Ti4Cr in I4/m ((001) in-plane biaxial strain of -1.5%) was studied in GGA-PBEsol, where its V/N equals 15.1 Å³/atom.
CdZn2S2Se in C222 was studied in r²SCAN, where its density equals 5.286 g/cm^3, its avg. NN distance rNN equals 2.426 angstrom, its unit cell dimension a equals 3.793 angstrom, its b lattice parameter equals 7.029 angstrom, its c equals 9.103 angstrom and its avg. NN distance at the Zn site (2 neighbors) equals 2.371 angstrom.
chalcopyrite CuBS2 (ε_[110] = -1%, uniaxial) was studied in r²SCAN, where its total (electronic + ionic) dielectric constant equals 9.1.
Within r²SCAN, InGa2Al3P6 in P-4m2 (under 0.5 GPa) is found to have a V/N of 21.1 Å³/atom.
Within DFT-LDA, LaAg4Zn in Cmmm is found to have an E_f of -0.21 eV/atom.
BaSrAg4Ge2Si2 in Amm2 was studied in SevenNet-l3i5 (machine-learned potential), where its lowest zone-center optical phonon frequency (negative if imaginary) equals 39.31 cm⁻¹.
KAlS2 in I-42d was studied in GGA-PBEsol, where its lowest zone-center optical phonon frequency (negative if imaginary) equals 70.29 cm⁻¹, its average high-frequency dielectric constant equals 4.091, its isotropically averaged refractive index n(λ → ∞) equals 2.023 and its optical birefringence (extraordinary minus ordinary) equals -0.057.
Within SevenNet-0 (machine-learned potential), chalcopyrite BeGeN2 is found to have a GH of 116.0 GPa, a polycrystalline Young's modulus (Hill) of 290.8 GPa, a stiffness matrix element C11 of 277.3 GPa, a stiffness matrix element C12 of 151.6 GPa, a stiffness matrix element C13 of 153.4 GPa and a stiffness matrix element C33 of 301.6 GPa.
AgCl in P6_3/mmc was studied in HSE, where its V/N equals 21.9 Å³/atom. When AgCl (Fm-3m) is measured, the volume is 21.33 Å³/atom (diffraction).
CuCNSe in R3m was studied in evGW0@r2SCAN, where its calculated lowest direct band-gap energy E_dir equals 3.200 eV.
Within GGA-PBEsol, Ba4SbCl5 in Immm (remark: without LO-TO splitting) is found to have a top zone-centre optical mode of 178 cm⁻¹.
Within GGA-PBEsol, K2Na2ZrS3Se in Cm is found to have a maximum phonon frequency at Γ (simulation cell) of 379.2 cm⁻¹.